Calculated properties

Q: What does DFT-PBE give for Ta3Nb5N8 in P3m1 (+1.5% uniaxial strain along [0001])?
A: The average DOS within approximately ±0.4 eV of the Fermi level is 0.094 states/eV per atom.

Q: What does SevenNet-l3i5 (machine-learned potential) give for HfTi$_{2}$V$_{2}$N$_{5}$ in No. 160 (-0.8% biaxial strain in the (0001) plane)?
A: The average volume per atom is 9.6 Å³/atom.

Q: What does revTPSS give for TiV$_{3}$O$_{8}$ in No. 10?
A: The net magnetization is 0.25 Bohr magnetons per atom.

Q: What does WC give for YScAlN$_{3}$ in No. 38?
A: The calculated band gap is 0.34 eV.

Task: estimate the DFT-r2SCAN result for LiAuO in C2/c (at 2.5 GPa).
Answer: calculated band gap 0.84 eV

Q: What does MACE-MPA-0 (machine-learned potential) give for Ti3Ta2Pt4Cu in P4mm?
A: The average volume per atom is 15.6 Å³/atom.

Task: estimate the SevenNet-0 (machine-learned potential) result for In$_{4}$YSc$_{3}$N$_{8}$ in No. 156.
Answer: average volume per atom 15.7 Å³/atom

Task: estimate the DFT-PBEsol result for La$_{3}$NaAu$_{2}$O$_{6}$ in No. 12 (remark: doubtful).
Answer: hole conductivity effective mass (directional harmonic mean) 1.879 m0

Task: estimate the MACE-MPA-0 (machine-learned potential) result for Au$_{4}$In$_{7}$Sn in No. 215.
Answer: B$_{0}$ 54 GPa

Q: What does DFT-PBEsol give for TiMoN$_{2}$ in No. 25 (+2% biaxial strain in the (100) plane, other dimensions held)?
A: The mean NN distance is 2.155 Å, the shortest N nearest-neighbour distance is 2.150 Å and the distance from N to its farthest first-shell neighbor is 2.178 Å.

Q: What does DFT-PBE give for MnAl$_{2}$Te$_{4}$ in No. 121 (+3.6% shear strain between [001] and [100])?
A: The hole conductivity effective mass (directional harmonic mean) is 0.712 m0, the maximum site-projected spin moment is 4.055 Bohr magnetons, the strain energy per atom is 2.225 meV per atom and the shear stress is 0.622 GPa.

Task: estimate the r2SCAN+rVV10 result for cobalt(II) sulfide in No. 129 (on the lattice of FeS).
Answer: net magnetization 0.25 Bohr magnetons per atom

Task: estimate the PBE0@PBE result for Cd$_{3}$S$_{2}$Se in No. 156 (-0.75% biaxial strain in the (0001) plane).
Answer: calculated E$_{g}$^dir 2.170 eV

Task: estimate the MACE-MPA-0 (machine-learned potential) result for titanium trialuminide in No. 25.
Answer: B$_{0}$ 94 GPa
When TiAl3 (I4/mmm) is measured, the bulk modulus is 97 GPa (ultrasonic pulse echo).

Task: estimate the RPBE result for CsCl-type ZrRu (at 5 GPa).
Answer: average volume per atom 17.3 Å³/atom
When ZrRu (Pm-3m) at ambient pressure is measured, the volume is 17.16 Å³/atom (diffraction).

Q: What does LAK give for PbHg$_{4}$S$_{5}$ in No. 44 (+1% biaxial strain in the (100) plane)?
A: The calculated E$_{g}$^dir is 1.198 eV.

Task: estimate the DFT-PBE result for TaSiC$_{2}$ in No. 160.
Answer: formation energy from the elements 0.05 eV/atom

Task: estimate the PBEsol+D3(BJ) result for cubic gallium phosphide (remark: without LO-TO splitting).
Answer: highest Γ-point phonon frequency 376 cm⁻¹
Experiment gives it a highest zone-centre phonon of 367 cm⁻¹ (zinc blende, Raman spectroscopy).

Q: What does PET-OMat-S (machine-learned potential) give for ordered Mg$_{0.5}$Zn$_{0.5}$O in No. 8 (-2% uniaxial strain along [100])?
A: The average volume per atom is 12.2 Å³/atom.

Task: estimate the DFT-PBE result for hcp silver in No. 194.
Answer: lowest ω$_{opt}$(Γ) (< 0 if imaginary) 61.78 cm⁻¹

Q: What does DFT-PBE give for LiCrSi2O6 in C2/c (spins alternating (001) planes)?
A: The calculated band gap is 2.16 eV.

Task: estimate the DFT-PBE result for NbMoGe2Si2 in F222 (-0.75% uniaxial strain along [100]).
Answer: average DOS within approximately ±0.2 eV of the Fermi level 0.470 states/eV per atom, strain energy per atom 0.810 meV per atom and axial stress under uniaxial loading (tensile positive) -2.208 GPa

Task: estimate the DFT-PBE result for ordered Ge$_{0.875}$Sn$_{0.125}$ in No. 156 (+3% biaxial strain in the (0001) plane).
Answer: unit cell dimension a 4.279 Å, c-axis length 13.47 Å, ρ 4.874 g/cm3, mean NN distance 2.536 Å, shortest Sn nearest-neighbour distance 2.651 Å and distance from Sn to its farthest first-shell neighbor 2.706 Å

Q: What does revPBE give for rock-salt ZrN in Fm-3m (remark: without LO-TO splitting)?
A: The highest Γ-point phonon frequency is 472 cm⁻¹.

Task: estimate the r2SCAN+D3(BJ) result for WSeTe in No. 187 (+1.5% biaxial strain in the (0001) plane).
Answer: calculated band gap 0.43 eV

Task: estimate the DFT-PBEsol result for CdGeN2 in R3m (on the lattice of CdSiN2).
Answer: mean NN distance 1.875 Å

Q: What does HSE06+D3(BJ) give for Li2O in Fm-3m (+2.4% biaxial strain in the (110) plane)?
A: The calculated E$_{g}$^dir is 6.745 eV.

Task: estimate the DFT-PBE result for ordered Mg$_{0.5}$Hg$_{0.5}$Te in No. 156 (remark: doubtful: the gap is so narrow that the bands may be inverted).
Answer: effective mass of electrons 0.04 m0

Q: What does WC give for Si$_{3}$C$_{5}$ in No. 215 (-0.75% biaxial strain in the (001) plane)?
A: The strain energy per atom is 2.106 meV per atom and the average of the two in-plane principal stresses (tension taken as positive) is -4.013 GPa.

Q: What does DFT-r2SCAN give for safflorite (cobalt diarsenide) in No. 58?
A: The average DOS within approximately ±0.2 eV of the Fermi level is 0.281 states/eV per atom and the E − E(P21/c) is 19.89 meV per atom.

Task: estimate the GFN1-xTB (tight binding) result for ordered W$_{0.5}$Mo$_{0.5}$Se$_{2}$ in No. 187 (+2.4% shear strain between [1-100] and [11-20]).
Answer: calculated E$_{g}$^dir 1.280 eV
Measurements on unstrained W0.5Mo0.5Se2 (alloy, P63/mmc) find a smallest direct gap of 1.56 eV (optical absorption at room temperature).

Q: What does DFT-PBE give for ordered InSe$_{0.5}$S$_{0.5}$ in No. 31 (+0.8% biaxial strain in the (001) plane)?
A: The effective mass of electrons is 0.39 m0.